When LiCl (Fm-3m) is measured, a = 5.14 Å (298 K) and the density is 2.068 g/cm³ (rock-salt, 298 K). When rocksalt LiCl is calculated with GGA-PBEsol, the lattice parameter a is 5.063 Å, the density is 2.169 g/cm³, the average distance from each atom to its closest neighbor is 2.532 Å and the mean separation ⟨d⟩ between chlorine and its 6 closest neighbors is 2.532 Å.
Experimentally, unstrained MoP (WC type, P-6m2) has a = 3.223, c = 3.191 Å. We ran GGA-PBE on MoP in P-6m2, #187 (under -0.8% of biaxial strain in the (0001) plane) and found that its lattice parameter a is 3.215 Å and its lattice constant c is 3.208 Å.
When Cu3Cd3P4 in P-43m, #215 is calculated with GGA-PBEsol, the lattice parameter a is 5.673 Å, the density is 5.928 g/cm³, the average distance from each atom to its closest neighbor is 2.436 Å and the mean separation ⟨d⟩ between cadmium and its 8 closest neighbors is 2.752 Å.
As measured, TiSi2 (Cmcm) has a = 3.55, b = 13.49, c = 3.55 Å (film, X-ray diffraction, on the paper's own axes). We ran r²SCAN on C49 TiSi2 in Cmcm, #63 and found that its lattice parameter a is 3.529 Å, its b is 13.53 Å and its lattice constant c is 3.565 Å.
When In2GaAs3 in P3m1 is calculated with r²SCAN, the lattice parameter a is 4.220 Å and the lattice constant c is 10.35 Å.
When S substituting for N (SN) (next to 2 Ge and 2 Si) in ordered Ge1.5Si1.5N4 in R-3m, #166 (1 in 16) is calculated with r²SCAN, the lattice parameter a is 5.751 Å, the lattice constant c is 14.05 Å, the average bond length at the dopant site (4 nearest neighbors) is 2.214 Å and the ΔV_atom/V_atom is 5.129 %.
Measurements on MgAu (Pm-3m) find a = 3.259 Å (CsCl type). When B2 MgAu is calculated with GGA-PBEsol, the lattice parameter a is 3.255 Å, the density is 10.65 g/cm³, the average distance from each atom to its closest neighbor is 2.819 Å and the mean separation ⟨d⟩ between gold and its 8 closest neighbors is 2.819 Å.
In the lab, TiSeTe (CdI2 type, P-3m1) shows a density of 5.79 g/cm³ (X-ray diffraction). We ran PBE+D3(BJ) on TiSeTe in P3m1, #156 and found that its lattice parameter a is 3.577 Å, its lattice constant c is 6.218 Å, its density is 6.132 g/cm³, its average distance from each atom to its closest neighbor is 2.607 Å and its mean layer spacing is 6.218 Å.